DFT results

Compound; Symmetry; Case; Method; Result; expt.
HgPSe3; #12; -; PBE+D3(BJ); "mass density 6.208 g/cm^3; ⟨dNN⟩ 2.323 Å; length of lattice vector a 6.607 Å; lattice parameter b 11.35 Å; c 7.050 Å; conventional unit-cell parameter β 108.6 degrees"; HgPSe3 (monoclinic, C2/c): density 6.2 g/cm³ (calculated from X-ray cell)
ScTlSe2; #166; -; PBEsol; "mass density 6.764 g/cm^3; ⟨dNN⟩ 2.834 Å; length of lattice vector a 3.901 Å; c 22.76 Å; mean Sc-site bond distance (CN = 6) 2.708 Å"; a = 3.937, c = 23.194 Å (powder)
NiCoB2; #31; -; PBEsol; "mass density 7.506 g/cm^3; ⟨dNN⟩ 1.943 Å; length of lattice vector a 2.971 Å; lattice parameter b 5.346 Å; c 3.879 Å; mean Ni-site bond distance (CN = 7) 2.139 Å"; -
WZr2TiSi4; #6; -; PBE; "mass density 6.802 g/cm^3; ⟨dNN⟩ 2.540 Å; length of lattice vector a 5.128 Å; lattice parameter b 3.775 Å; c 6.640 Å; conventional unit-cell parameter β 90.62 degrees"; -
CoPtGeSi; #6; -; PBE; "mass density 10.37 g/cm^3; ⟨dNN⟩ 2.353 Å; length of lattice vector a 5.420 Å; lattice parameter b 3.456 Å; c 6.065 Å; conventional unit-cell parameter β 90.74 degrees"; -
zinc-blende CuCl; F-43m; -; PBE; "mass density 4.128 g/cm^3; ⟨dNN⟩ 2.347 Å; length of lattice vector a 5.421 Å; mean Cl-site bond distance (CN = 4) 2.347 Å"; density 4.14 g/cm³ (nantokite, measured specific gravity), a = 5.416 Å (sphalerite, 298 K)
Nd2O2Se; #164; -; PBEsol; "mass density 7.196 g/cm^3; ⟨dNN⟩ 2.457 Å; length of lattice vector a 3.921 Å; c 6.923 Å; mean Nd-site bond distance (CN = 4) 2.336 Å"; a = 3.975, c = 6.985 Å (hexagonal La2O3 type)
Ti4C3N; #221; -; PBEsol; "mass density 5.154 g/cm^3; ⟨dNN⟩ 2.135 Å; length of lattice vector a 4.269 Å; mean Ti-site bond distance (CN = 6) 2.135 Å"; -
NaMgPO3; #63; -; r2SCAN; "mass density 2.741 g/cm^3; ⟨dNN⟩ 1.863 Å; length of lattice vector a 5.392 Å; lattice parameter b 9.663 Å; c 5.874 Å; mean P-site bond distance (CN = 3) 1.618 Å"; -
h-ScN; P63/mmc; started as wurtzite; PBEsol; "mass density 3.709 g/cm^3; ⟨dNN⟩ 2.134 Å; length of lattice vector a 3.697 Å; c 4.461 Å; closest interatomic contact involving scandium 2.134 Å"; ScN (cubic, Fm-3m): density 4.21 g/cm³ (theoretical (fully dense) density)
SrBiO2I; #63; -; PBEsol; "mass density 6.728 g/cm^3; ⟨dNN⟩ 2.528 Å; length of lattice vector a 5.850 Å; lattice parameter b 13.40 Å; c 5.737 Å; mean I-site bond distance (CN = 16) 3.789 Å"; a = 5.872, b = 13.534, c = 5.736 Å (diffraction, on the paper's own axes)
Lu2In2AlGaN6; #6; -; PBE; "mass density 8.853 g/cm^3; ⟨dNN⟩ 2.216 Å; length of lattice vector a 5.649 Å; lattice parameter b 3.248 Å; c 7.771 Å; conventional unit-cell parameter β 90.25 degrees"; -
WCrO6; #4; -; PBEsol; "mass density 5.318 g/cm^3; ⟨dNN⟩ 1.714 Å; length of lattice vector a 3.921 Å; lattice parameter b 7.527 Å; c 7.021 Å; conventional unit-cell parameter β 90.01 degrees"; -
AlPO4; #82; -; PBEsol; "mass density 2.138 g/cm^3; ⟨dNN⟩ 1.568 Å; length of lattice vector a 5.054 Å; c 7.418 Å; closest interatomic contact involving aluminum 1.743 Å"; AlPO4 (phase not stated): density 2566 kg/m³ (298 K)
EuGa2Al2; #139; -; PBE; "mass density 5.651 g/cm^3; ⟨dNN⟩ 2.707 Å; length of lattice vector a 4.289 Å; c 11.04 Å; mean Eu-site bond distance (CN = 16) 3.388 Å"; a = 4.339, c = 10.967 Å (single crystal, 298 K, synchrotron single-crystal X-ray diffraction)
C54 NbSi2; -; -; PBE; "mass density 5.569 g/cm^3; ⟨dNN⟩ 2.558 Å; length of lattice vector a 4.815 Å; lattice parameter b 8.501 Å; c 8.688 Å; mean Nb-site bond distance (CN = 14) 2.885 Å"; NbSi2 (P6222): density 5.7 g/cm³ (X-ray)
CdAl2CGe; #156; -; PBE; "mass density 4.437 g/cm^3; length of lattice vector a 3.312 Å"; -
ordered Sn0.375Si0.625; #8; -; PBEsol; "mass density 4.132 g/cm^3; ⟨dNN⟩ 2.441 Å; length of lattice vector a 13.71 Å; lattice parameter b 4.128 Å; c 7.153 Å; conventional unit-cell parameter β 99.57 degrees"; -
Pb2GaSbO6; P4/mmm; -; PBE; "mass density 8.949 g/cm^3; ⟨dNN⟩ 2.133 Å; length of lattice vector a 4.002 Å; c 8.132 Å; mean Pb-site bond distance (CN = 12) 2.853 Å"; -
ScLaSi2O7; C2; -; PBEsol; "mass density 4.186 g/cm^3; ⟨dNN⟩ 1.738 Å; length of lattice vector a 6.916 Å; lattice parameter b 8.779 Å; c 4.674 Å; conventional unit-cell parameter β 100.3 degrees"; -
defect chalcopyrite CdGa2Se4; I-4; -; PBE; "mass density 4.985 g/cm^3; ⟨dNN⟩ 2.489 Å; length of lattice vector a 5.869 Å; c 10.98 Å; mean Se-site bond distance (CN = 3) 2.533 Å"; density 5.32 g/cm³ (defect chalcopyrite), a = 5.743, c = 10.73 Å (defect chalcopyrite, 298 K)
MoSb2; #58; -; PBEsol; "mass density 8.182 g/cm^3; ⟨dNN⟩ 2.693 Å; length of lattice vector a 6.300 Å; lattice parameter b 6.876 Å; c 3.181 Å; mean Mo-site bond distance (CN = 6) 2.710 Å"; -
Pt2Si; #62; -; PBEsol; "mass density 16.01 g/cm^3; ⟨dNN⟩ 2.362 Å; length of lattice vector a 6.426 Å; lattice parameter b 3.643 Å; c 7.415 Å; mean Pt-site bond distance (CN = 13) 2.843 Å"; Pt2Si (I4/mmm): density 16.268 g/cm³ (X-ray)
SnGeTe2; P4/mmm; -; r2SCAN; "mass density 6.270 g/cm^3; ⟨dNN⟩ 3.091 Å"; -
Ag2SeP; R-3m; -; PBEsol; "mass density 7.399 g/cm^3; ⟨dNN⟩ 2.602 Å; length of lattice vector a 3.785 Å; c 17.67 Å; mean P-site bond distance (CN = 6) 2.567 Å"; -
W3TiSi5; Cm; -; r2SCAN; "mass density 9.602 g/cm^3; ⟨dNN⟩ 2.540 Å; length of lattice vector a 8.769 Å; lattice parameter b 3.280 Å; c 9.269 Å; conventional unit-cell parameter β 106.3 degrees"; -
Sc2InAlO6; R3; -; PBE; "mass density 4.821 g/cm^3; ⟨dNN⟩ 2.000 Å; length of lattice vector a 5.289 Å; c 13.98 Å; mean In-site bond distance (CN = 6) 2.207 Å"; -
ordered In0.5Ga0.5Bi; #115; -; PBEsol; "mass density 7.181 g/cm^3; ⟨dNN⟩ 2.798 Å; length of lattice vector a 4.614 Å; c 6.544 Å; mean Bi-site bond distance (CN = 4) 2.830 Å"; -
HfWSe4; Pc; -; PBE; "mass density 8.345 g/cm^3; ⟨dNN⟩ 2.580 Å; length of lattice vector a 6.407 Å; lattice parameter b 6.373 Å; c 6.726 Å; conventional unit-cell parameter β 100.6 degrees"; -
ordered GaP0.25As0.75; #25; -; PBE; "mass density 4.831 g/cm^3; ⟨dNN⟩ 2.439 Å; length of lattice vector a 4.023 Å; lattice parameter b 8.050 Å; c 5.674 Å; mean Ga-site bond distance (CN = 4) 2.462 Å"; -
InBTeF4; F-43m; -; PBE; "mass density 4.761 g/cm^3; ⟨dNN⟩ 1.924 Å; length of lattice vector a 7.715 Å; mean Te-site bond distance (CN = 20) 3.235 Å"; -
Ba2Hf7S16; #148; -; PBEsol; "mass density 6.124 g/cm^3; ⟨dNN⟩ 2.567 Å; length of lattice vector a 7.816 Å; c 31.32 Å; average first-shell bond length around the S site 2.844 Å"; -